Computed values

[r2SCAN] monoclinic Ti2PtPdSi4 (Pm), P = 10 GPa: density of states N(E) averaged over approximately EF ± 0.2 eV = 0.343 states/eV per atom
[GFN1-xTB (tight binding)] ordered W0.5Mo0.5Se2, nanosheet, +4.5% in-plane biaxial strain: strain energy per atom = 40.37 meV/atom, avg. in-plane σ2D (tension > 0) = 4.162 N/m
[PBEsol] wurtzite ZnTe (P63mc): min. optical phonon freq. at Γ (imag. as negative) = 39.02 1/cm
[vdW-DF-cx] orthorhombic chromium sulfur bromide (Pmmn) (remark: without LO-TO splitting): highest phonon wavenumber at q = 0 (without LO–TO splitting) = 366 1/cm [experiment: highest zone-centre phonon 367.5 cm⁻¹ (orthorhombic layered, single crystal, Raman scattering)]
[PBE] ZrVN2 (P-6m2): volume = 10.3 Å³/atom
[PBE] orthorhombic RbAu2Br3 (Cmcm): electron band mass = 0.45 m_e
[PBE] hexagonal Y2OTe2 (P-6m2), under uniaxial strain of +2% in the [0001] direction: calculated Eg = 0.48 eV
[LDA] tetragonal strontium hafnium oxide (P4/mbm): electron band mass = 0.47 m_e
[PET-OMat-S (machine-learned potential)] BaMg2P2 (P-3m1), on the lattice of BaCd2P2: min. optical phonon freq. at Γ (imag. as negative) = 95.41 1/cm
[SCAN] AlPNAs (P-6m2), on the lattice of AlBNAs: density of states N(E) averaged over approximately EF ± 0.2 eV = 0.202 states/eV per atom, Fermi velocity averaged over the Fermi surface = 12.73 10⁵ m/s
[GFN1-xTB (tight binding)] hexagonal close-packed palladium: volume = 15.9 Å³/atom [experiment: Pd (Fm-3m): volume 14.75 Å³/atom (diffraction)]
[PBEsol] hexagonal caesium cadmium bromide: volume = 33.7 Å³/atom [experiment: CsCdBr3 (P63mc): volume 34.87 Å³/atom (293 K, diffraction)]
[r2SCAN] tetragonal Ca2SnPBr3 (P4/mmm): density of states N(E) averaged over approximately EF ± 0.2 eV = 0.075 states/eV per atom
[PBE] tetragonal NiMn (P4/mmm) (remark: doubtful: it includes the strain energy of another functional's geometry): formation energy from the elements = -0.14 eV per atom
[vdW-DF-cx] cubic aluminum trifluoride, -1% biaxial strain parallel to (001): strain energy per atom = 2.673 meV/atom, mean in-plane normal stress in the tension-positive convention = -3.592 GPa
[PET-OMAD-S (machine-learned potential)] tetragonal Li2ClF (P4/mmm), under uniaxial strain of +1.5% in the [100] direction: volume = 12.8 Å³/atom
[GFN1-xTB (tight binding)] trigonal In2AlP2As (P3m1), +1.5% biaxial strain parallel to (0001): volume = 24.9 Å³/atom
[PBEsol+SOC] cubic IrSn2 (Fm-3m): density of states N(E) averaged over approximately EF ± 0.2 eV = 0.457 states/eV per atom, Fermi velocity averaged over the Fermi surface = 6.708 10⁵ m/s
[rSCAN] Sn2S3Se, sheet, +2% biaxial strain in its plane (remark: doubtful): electron affinity χ = 5.28 eV
[PBE] BaCaF4 (P4/mmm), +3% biaxial strain in the (001) plane: calculated direct gap Eg,dir = 6.198 eV
[PBEsol] Nb8Ni2AlSi (P422), on the lattice of Nb8Ni2SnSi: ⟨dNN⟩ = 2.578 Å, Al-site bond length averaged over the 10 nearest neighbours = 2.703 Å
[PBE] orthorhombic MgHg2O3 (Cmc2_1): calculated Eg = 0.00 eV
[GFN1-xTB (tight binding)] tetragonal LiAg3Cl2Br2 (P4mm): volume = 22.4 Å³/atom
[PBE] 2D layered caesium antimony iodide, +2.4% (0001) biaxial strain, out-of-plane dimension fixed: ⟨dNN⟩ = 3.285 Å, minimum first-shell distance around I = 2.918 Å, longest I bond length in the first coordination shell = 3.214 Å